First-principles data

| compound | space group | case | measured | functional | remark | result |
|---|---|---|---|---|---|---|
| Ta3VO10 | Pm | - | - | TPSS | doubtful: it includes the strain energy of another functional's geometry | formation energy per atom -2.61 eV per atom |
| GaAl6As6Sb | R3m | - | - | DFT-PBE | doubtful: the gap is so narrow that the bands may be crossed or inverted | calculated min. direct gap 0.133 eV |
| cobalt boride (Co3B) | P-3m1 | - | - | PET-OMat-S (machine-learned potential) | without LO-TO splitting | top zone-centre optical mode 630 1/cm |
| Ba2SnTiO6 | P4/mmm | on the lattice of Pb2SnTiO6 | - | DFT-PBEsol | - | minimum optical phonon frequency ω_min at the Γ point (imaginary modes negative) -166.3 1/cm; direction-averaged optical dielectric constant 5.461 |
| orthorhombic antiperovskite Ca3NAs | - | - | volume = 21.59 Å³/atom (diffraction) | DFT-PBEsol | - | mean atomic volume 20.9 Å^3/atom |
| Fe-Pt-Ni compound Fe6PtNi | P4/mmm | - | - | DFT-PBEsol | - | mean atomic volume 11.8 Å^3/atom |
| calcium cerium iron oxide (CaCeFe2O6) | R32 | - | - | CHGNet 0.3.0 (machine-learned potential) | without LO-TO splitting | top zone-centre optical mode 624 1/cm |
| LaLuSi2O7 | C2 | - | - | DFT (r2SCAN) | - | a-axis lattice constant 7.051 Å; lattice parameter b 9.055 Å; c lattice constant 4.723 Å; density ρ 5.404 g/cc; mean NN distance 1.747 Å; conventional unit-cell parameter β 100.8 deg |